{"compound": "monoclinic AlInO3", "space_group": "C2/m", "system": "uniaxially strained by +3% along [001]", "method": "MACE-MPA-0+D3(BJ) (machine-learned potential)", "volume [Å³/atom]": 12.1}
{"compound": "tetragonal SnAl2SrO6", "space_group": "I-42m", "method": "PET-MAD-S 1.6 (machine-learned potential)", "volume [Å³/atom]": 10.3}
{"compound": "Zr2GeSiO8", "space_group": "Pmmm", "method": "rigid-ion Morse (force field)", "volume [Å³/atom]": 10.8}
{"compound": "monoclinic BiSb3SeTe5", "space_group": "Cm", "system": "-2% (001) biaxial strain", "method": "r²SCAN+D3(BJ)", "volume [Å³/atom]": 31.7}
{"compound": "trigonal Lu2Ge2O5", "space_group": "P-3m1", "system": "under 1.5 GPa", "method": "DFT-PBE", "remark": "doubtful", "volume [Å³/atom]": 14.3}
{"compound": "Fe2O3", "space_group": "R-3c", "system": "+0.5% uniaxial strain along [1-100]", "method": "DFT-PBE", "volume [Å³/atom]": 8.7, "measured": "unstrained Fe2O3 (R-3c): volume 10.06 Å³/atom (diffraction)"}
{"compound": "In2GaAlSb4", "space_group": "Pmm2", "system": "+1.5% uniaxial strain along [010]", "method": "DFT-PBEsol", "volume [Å³/atom]": 31.9}
{"compound": "rhombohedral FeBiS3", "space_group": "R3m", "system": "under 2 GPa", "method": "DFT-PBEsol", "volume [Å³/atom]": 19.0}
{"compound": "hexagonal GaInS3", "space_group": "P63/mmc", "method": "DFT-r2SCAN", "volume [Å³/atom]": 21.2}
{"compound": "tetragonal TcOsO6", "space_group": "P4/mmm", "method": "optB88-vdW", "volume [Å³/atom]": 13.4}
{"compound": "monoclinic ZnCdMg2O4", "space_group": "C2/m", "system": "-2% (100) biaxial strain", "method": "DFT-r2SCAN", "volume [Å³/atom]": 10.3}
{"compound": "Hf3ZrSi4S4", "space_group": "I4mm", "system": "+1.6% biaxial strain in the (100) plane", "method": "DFT-r2SCAN", "volume [Å³/atom]": 17.2}